First-principles data

With r2SCAN, we obtain for KYNiO3 [Imm2] a theoretical band gap of 0.78 eV.
With PBE, we obtain for Sn$_6$CO [P312] a theoretical band gap of 0.00 eV.
Calculations on ordered Mg$_{0.25}$Cd$_{0.75}$S [Pm] with HSE06@PBE yield a theoretical band gap of 2.51 eV.
With PBE+D3(BJ), we obtain for PbSnPBi [R3m] a theoretical band gap of 0.00 eV.
With PBE+D3(BJ), we obtain for GeSi$_3$C$_3$Sn [Cm] (+1% biaxial strain in the (100) plane, other dimensions held) a theoretical band gap of 0.00 eV.
Calculations on HgMnS2 [Cm] with PBEsol yield a theoretical band gap of 0.47 eV.
With PBEsol, we obtain for Sn$_2$CN$_4$ [Aea2] a theoretical band gap of 1.77 eV.
Calculations on ordered AlAs$_{0.5}$Sb$_{0.5}$ [P3m1] (-3% biaxial strain in the (0001) plane) with GW (G₀W₀@PBE) yield a theoretical band gap of 1.05 eV.
Calculations on GaAl$_2$As$_3$ [P3m1] (-2.4% biaxial strain in the (0001) plane) with PBEsol yield a theoretical band gap of 1.08 eV.
Calculations on SnHg$_2$Se$_2$Te [P3m1] with rev-vdW-DF2 yield a theoretical band gap of 0.00 eV.
With WC, we obtain for CaCNi3 [Pm-3m] a theoretical band gap of 0.00 eV.
With rSCAN, we obtain for BeAl$_2$P$_2$S [P-6m2] a theoretical band gap of 0.70 eV.
With PBEsol, we obtain for Si$_3$Ge$_2$Sn [Imm2] (+1% biaxial strain in the (001) plane, other dimensions held) (remark: doubtful: the gap is so narrow that the bands may be crossed or inverted) a theoretical band gap of 0.10 eV.
Calculations on Hf$_5$SnN$_6$ [C2/m] (-1.2% biaxial strain in the (010) plane) with vdW-DF-cx yield a theoretical band gap of 0.00 eV.
Calculations on TiSnS$_4$ [Imma] (-1% uniaxial strain along [100]) with PBE yield a theoretical band gap of 0.00 eV.
Calculations on ReAg2Cl6 [R-3] (-1.6% biaxial strain in the (0001) plane) with HSE06@PBE yield a theoretical band gap of 2.25 eV.
Calculations on ordered In$_{0.5}$Ga$_{0.5}$P$_{0.75}$As$_{0.25}$ [Pm] with HSE06@PBE yield a theoretical band gap of 0.96 eV.
With rev-vdW-DF2, we obtain for a 2D sheet of Bi$_3$SbTe$_6$ (+0.5% uniaxial strain along a shortest lattice vector) a theoretical band gap of 0.81 eV.
With SCAN, we obtain for BaCu$_2$As$_2$ [I4/mmm] (at 20 GPa) a theoretical band gap of 0.00 eV.
With GW (G₀W₀@PBE), we obtain for rutile GeO$_2$ [P4$_2$/mnm] a theoretical band gap of 2.74 eV. In experiments on GeO2 (P42/mnm), the band gap is 4.68 eV (rutile, 10 K, optical absorption).
Calculations on cubic PbHfO3 [Pm-3m] with PBEsol yield a theoretical band gap of 2.40 eV. Experimentally, PbHfO3 (perovskite, Pbam) has a band gap of 3.4 eV (optical measurement).
With PBE, we obtain for ordered In$_{0.5}$Ga$_{0.5}$O [P3m1] a theoretical band gap of 0.00 eV.
Calculations on ordered W$_{0.5}$Mo$_{0.5}$STe [Cm] (+0.75% biaxial strain in the (100) plane) with GW (G₀W₀@PBEsol) yield a theoretical band gap of 1.03 eV.
With PBEsol, we obtain for MgSiCSe [R3m] a theoretical band gap of 0.25 eV.
Calculations on ZnN$_2$H$_4$S [P2$_1$] with HSE06@PBE yield a theoretical band gap of 4.42 eV.
Calculations on SnSSe [P-3m1] with HSEsol yield a theoretical band gap of 1.16 eV. When SnSSe (alloy, P-3m1) is measured, the band gap is 1.59 eV (nanostructure, diffuse reflectance).
With SCAN, we obtain for ordered NiGe$_{0.5}$Si$_{0.5}$ [P2$_1$/m] a theoretical band gap of 0.00 eV.
Calculations on La$_3$Pb$_7$ [Cmmm] with PBE+D3(BJ) yield a theoretical band gap of 0.00 eV.
Calculations on WMoSe4 [Pmma] with HSE06@PBE yield a theoretical band gap of 1.21 eV. When Mo0.5W0.5Se2 (monolayer, P63/mmc) is measured, the optical gap is 1.63 eV (monolayer, 12 K, photoluminescence).
With vdW-DF-cx, we obtain for ordered Ga$_{0.625}$Al$_{0.375}$Se [P3m1] (+3.38% shear strain between [1-100] and [0001]) a theoretical band gap of 0.98 eV.
Calculations on ordered Hf$_{0.5}$Zr$_{0.5}$O$_2$ [P-4m2] with PBE0@PBE yield a theoretical band gap of 6.99 eV.
Calculations on GeGa$_2$S$_4$ [R-3m] with r2SCAN+rVV10 yield a theoretical band gap of 0.00 eV.